Computed values

columbite NiNb$_{2}$O$_{6}$ / optB86b-vdW (remark: in its own antiferromagnetic order) / net moment 0.0 μB/atom
spinel CdCr$_{2}$Se$_{4}$ / revTPSS / lattice constant a 10.773 Å; vs experiment: a = 10.745 Å (spinel)
oldhamite (CaS), on the r2SCAN structure / PBEsol (remark: on the structure from r²SCAN, of the electrons alone, at long wavelengths) / refractive index 2.26 / birefringence 0.000
epsilon-CoSi / PBE / spin moment of Co 0.00 μB
K3Ta2AsS11 (Cc) / PBE0 / lattice constant a 14.469 Å / lattice constant b 12.934 Å / lattice constant c 9.691 Å / cell angle β 99.01 degrees
ZnIn$_{2}$Te$_{4}$ (I$\bar{4}$, No. 82) / LDA / volume 32 Å³/atom
BaLa$_{2}$In$_{2}$S$_{7}$ (Pbam, No. 55) / MS2 / volume 25 Å³/atom
marcasite-type RuAs$_{2}$ / revTPSS / calculated least direct gap 0.85 eV
inverse Heusler Fe$_{2}$CoSi / optB86b-vdW / spin moment of Fe 2.63 μB / spin moment of Co 1.04 μB
Bi2Hg3S2Cl8 (C2/m) / r2SCAN+rVV10, corrected for spin-orbit coupling / energy of formation -0.9 eV/atom
rock-salt SrO (Fm$\bar{3}$m, No. 225) / HSE06+D3 (remark: without LO-TO splitting) / top optical phonon 230 cm-1; vs experiment: highest zone-centre phonon = 227 cm⁻¹ (infrared dielectric response)
rock-salt TmTe (Fm$\bar{3}$m, No. 225), 4f electrons in the valence / LDA / TO phonon at Γ 139 cm⁻¹; vs experiment: zone-centre TO phonon = 115 cm⁻¹ (IR reflectivity)
Rb$_{2}$AgVS$_{4}$ (Fddd, No. 70) / rev-vdW-DF2 / lattice constant a 5.778 Å / lattice constant b 13.275 Å / lattice constant c 22.938 Å; vs experiment: a = 5.82, b = 13.359, c = 23.184 Å (diffraction, on the paper's own axes)
Mn$_{2}$SiO$_{4}$ (Pnma, No. 62) / r2SCANh / isotropic shear modulus 53.8 GPa / isotropic Young's modulus 142 GPa / isotropic Poisson's ratio 0.321 / elastic constant C11 168 GPa / elastic constant C12 95.3 GPa / elastic constant C13 89.1 GPa; vs experiment: shear modulus = 53.1 GPa (single crystal, 295 K, Brillouin spectroscopy), Poisson's ratio = 0.314 (olivine, single crystal, 298 K, Hill average of single-crystal constants, resonance)
K2EuSiSe5 (P21/c) / vdW-DF-cx / lattice constant a 11.634 Å / lattice constant b 9.752 Å / lattice constant c 8.780 Å / cell angle β 90.72 degrees
BaTi$_{5}$O$_{11}$ (P2$_{1}$/c, No. 14) / LDA / electronic permittivity 6.02
Pb$_{5}$(PO$_{4}$)$_{3}$Cl (P6$_{3}$/m, No. 176) / r2SCAN0 / calculated least direct gap 5.85 eV
orthorhombic ZnGeN$_{2}$ / r2SCAN+rVV10 / volume 11 Å³/atom; vs experiment: volume = 11.40 Å³/atom (diffraction)
β-Ga2O3 (C2/m) / HSE06 / calculated band gap 4.1 eV; vs experiment: band gap = 4.9 eV (bulk)
K2Mg(CO3)2 (R-3m) / LDA, Reuss's bound, as under hydrostatic pressure / bulk modulus 64 GPa; vs experiment: bulk modulus = 57 GPa (single crystal, synchrotron single-crystal XRD in a diamond-anvil cell)
scheelite-type PbWO4 (I41/a) / B3LYP / calculated least direct gap 5.14 eV; vs experiment: band gap = 3.9 eV (scheelite)
Gd$_{2}$CuO$_{4}$ (I4/mmm, No. 139) / RPBE / lattice constant a 3.947 Å / lattice constant c 12.119 Å; vs experiment: a = 3.89, c = 11.85 Å (tetragonal)
CsSc(SeO$_{3}$)$_{2}$ (Pnma, No. 62) / r2SCAN+rVV10 / calculated least direct gap 4.75 eV; vs experiment: optical gap = 5.2 eV (298 K, UV-vis diffuse reflectance)
Cd$_{12}$Ge$_{17}$B$_{8}$O$_{58}$ (P$\bar{4}$, No. 81) / r2SCAN+D4 / energy of formation -1.9 eV/atom